PBEsol run on InGaAl₂O₆ (space group R3, rhombohedral) finished: transverse acoustic velocity vT in polycrystalline form = 4.230 km s⁻¹, elastic Debye temperature θD = 656.6 K
PBE run on Ga₅BiAl₂O₁₂ (space group R3, rhombohedral) finished: heat of formation = -1.96 eV/atom
PET-OMat-S+D3(BJ) (machine-learned potential) run on K₂PdCl₆ (potassium hexachloropalladate) (space group Fm-3m, cubic) finished: average volume per atom = 25.2 A^3/atom; vs observed: volume = 24.86 Å³/atom (diffraction)
PBE0@PBE run on HfZr3O8 (space group Pmm2), neutral O vacancy (site 5 of 6), 24-atom cell finished: calculated max. energy gap near EF = 3.479 eV, calculated energy gap between occupied and unoccupied states = 2.544 eV